Computed values

We ran HSE06 on the gold tantalum telluride Au3TaTe4 [P-43m] (in the unit cell of Ag3TaTe4) and found that its calculated smallest direct gap is 2.020 eV. We ran r2SCAN-L on the cesium gold iodide Cs3AuI2 [I4/mmm] and found that its calculated smallest direct gap is 3.061 eV. We ran LDA on Pb3Cd2SeTe4 [R-3m] (remark: doubtful: the gap is so narrow that the bands may be crossed or inverted) and found that its calculated smallest direct gap is 0.639 eV. We ran SCAN on the magnesium lead selenide MgPbSe2 [P-3m1] and found that its calculated smallest direct gap is 1.216 eV. When HfRb2Cl2Br4 [C2/m] is calculated with HSE06, the calculated smallest direct gap is 4.404 eV. We ran HISS on the scandium tungsten oxide Sc6WO12 [R-3] and found that its calculated smallest direct gap is 5.748 eV. We ran evGW0@r2SCAN on the palladium lead fluoride PdPbF6 [R-3] (under biaxial strain of -2% in the (0001) plane) and found that its calculated smallest direct gap is 5.349 eV. We ran r2SCANh on ordered Mg0.5Zn0.5O [P-4m2] and found that its calculated smallest direct gap is 3.390 eV. When Mg0.5Zn0.5O (alloy, P63mc) is measured, the band gap is 4.5 eV (film). We ran LDA on MgCd2S3 [Immm] and found that its calculated smallest direct gap is 0.475 eV. We ran HSE06 on Be2Cd3STe4 [Imm2] (at 4 GPa) and found that its calculated smallest direct gap is 1.999 eV. We ran PBEsol on Ag2Zn2AlGaTe6 [P1] (at 1.5 GPa) and found that its calculated smallest direct gap is 0.385 eV. When Zn5CdS4Se2 [P3m1] is calculated with HSE06, the calculated smallest direct gap is 2.460 eV, the hole mass (harmonic mean over directions) is 0.415 m_e, the shear modulus (Hill average) is 28.69 GPa, the Young's modulus (Hill average) is 75.30 GPa, the elastic constant C11 is 106.6 GPa and the elastic constant C12 is 50.26 GPa.